First-principles data

Crystal & Symmetry & Method & Remark & Result & expt. \\
\hline
NaMo$_{2}$OF$_{5}$ & C2, #5 & r2SCAN & - & maximum magnetic moment on an individual atom 1.38 μB; magnetic polarization J 0.00 T; energy of the lowest non-ferromagnetic order relative to the ferromagnetic state -150.4 meV per magnetic atom & - \\
Cu$_{6}$Fe$_{2}$SnS$_{8}$ & P-4m2, #115 & r2SCAN & - & maximum magnetic moment on an individual atom 3.14 μB; magnetic polarization J 0.00 T; energy of the lowest non-ferromagnetic order relative to the ferromagnetic state -215 meV per magnetic atom & - \\
VSbO$_{3}$ & R-3, #148 & r2SCAN+rVV10 & - & maximum magnetic moment on an individual atom 1.42 μB; magnetic polarization J 0.00 T & - \\
K$_{8}$Ni$_{2}$Mo$_{3}$O$_{16}$ & C2, #5 & r2SCAN & the magnetic order is undecided & maximum magnetic moment on an individual atom 0.67 μB; magnetic polarization J 0.04 T; energy of the lowest non-ferromagnetic order relative to the ferromagnetic state 0.0 meV per magnetic atom & - \\
Mg$_{2}$Mn$_{2}$CrO$_{8}$ & Cm, #8 & r2SCAN+U & the magnetic order is undecided & maximum magnetic moment on an individual atom 2.66 μB; magnetic polarization J 0.66 T; energy of the lowest non-ferromagnetic order relative to the ferromagnetic state 1 meV per magnetic atom & - \\
CsKCoO$_{3}$ & P2$_{1}$/m, #11 & r2SCANh & - & maximum magnetic moment on an individual atom 2.90 μB; magnetic polarization J 0.00 T; energy of the lowest non-ferromagnetic order relative to the ferromagnetic state -291 meV per magnetic atom & - \\
Fe$_{2}$HF$_{7}$ & I4$_{1}$md, #109 & r2SCAN+U & - & maximum magnetic moment on an individual atom 4.08 μB; magnetic polarization J 0.00 T; energy of the lowest non-ferromagnetic order relative to the ferromagnetic state -88 meV per magnetic atom & - \\
CsCoMnS3 & C2221 & r2SCAN+rVV10 & - & maximum magnetic moment on an individual atom 3.35 μB; magnetic polarization J 0.00 T & - \\
GdYSe$_{2}$S & Cmcm, #63 & r2SCAN+rVV10 & - & maximum magnetic moment on an individual atom 6.98 μB; magnetic polarization J 0.66 T; energy of the lowest non-ferromagnetic order relative to the ferromagnetic state 0.0 meV per magnetic atom & - \\
Mn$_{3}$Rh & I4/mmm, #139 & r2SCAN & - & maximum magnetic moment on an individual atom 3.89 μB; magnetic polarization J 0.04 T; magnitude of the spin polarization at the Fermi level 7 %; energy of the lowest non-ferromagnetic order relative to the ferromagnetic state -343 meV per magnetic atom & Mn3Rh (Pm-3m): ordered moment 3.6 μB (for Mn, 77 K, neutron powder diffraction) \\
Y$_{3}$Mn$_{2}$As$_{2}$F$_{7}$ & Immm, #71 & r2SCAN+U & - & maximum magnetic moment on an individual atom 4.20 μB; magnetic polarization J 0.00 T; energy of the lowest non-ferromagnetic order relative to the ferromagnetic state -332 meV per magnetic atom & - \\
AgFe$_{3}$Cr$_{2}$S$_{8}$ & Imm2, #44 & r2SCAN & - & maximum magnetic moment on an individual atom 3.62 μB; magnetic polarization J 0.47 T; magnitude of the spin polarization at the Fermi level 24 %; energy of the lowest non-ferromagnetic order relative to the ferromagnetic state -105 meV per magnetic atom & - \\
rutile manganese(II) fluoride & P4$_{2}$/mnm, #136 & r2SCAN+rVV10 & - & maximum magnetic moment on an individual atom 4.20 μB; magnetic polarization J 0.00 T; energy of the lowest non-ferromagnetic order relative to the ferromagnetic state -34 meV per magnetic atom & ordered moment 5 μB (rutile, for Mn) \\
MgMnNi₂ & Fm3̄m & r2SCAN & - & maximum magnetic moment on an individual atom 3.70 μB; magnetic polarization J 1.13 T; magnitude of the spin polarization at the Fermi level 67 %; energy of the lowest non-ferromagnetic order relative to the ferromagnetic state 94 meV per magnetic atom & - \\
K$_{6}$Cu$_{2}$O$_{5}$ & C2/m, #12 & r2SCAN & the magnetic order is undecided & maximum magnetic moment on an individual atom 0.53 μB; magnetic polarization J 0.00 T; energy of the lowest non-ferromagnetic order relative to the ferromagnetic state -1 meV per magnetic atom & - \\
CdNi4Mn7F24 & Cmm2 & r2SCAN+U & - & maximum magnetic moment on an individual atom 4.27 μB; magnetic polarization J 0.00 T; energy of the lowest non-ferromagnetic order relative to the ferromagnetic state -22 meV per magnetic atom & - \\